[HSEsol] TiCuAl₂ (space group I4̄m2): volume = 14.5 Å³/atom
[HSE06 hybrid DFT] Cu₂GeSSe₂ (space group Cmc2₁): volume = 20.7 Å³/atom
[PBEsol+D3(BJ)] Ga₂AlP₂Sb (space group I4̄m2), P = 4.5 GPa: volume = 21.3 Å³/atom
[HSE06 hybrid DFT] Ta2NbWRu2 (space group Cmmm), at 10 GPa: volume = 15.4 Å³/atom
[DFT-LDA] MgHfPd₂ (space group Fm3̄m): volume = 16.2 Å³/atom
[HSE06+D3(BJ)] Bi2Se2Te (space group C2/m): volume = 28.9 Å³/atom; vs expt.: Bi2Se2Te (R-3m): volume 29.43 Å³/atom (diffraction)
[DFT (PBEsol)] BaZnCd (space group C2/m): volume = 27.2 Å³/atom
[r2SCAN meta-GGA] Tl₂SCl₄IBr (space group I4mm): volume = 29.0 Å³/atom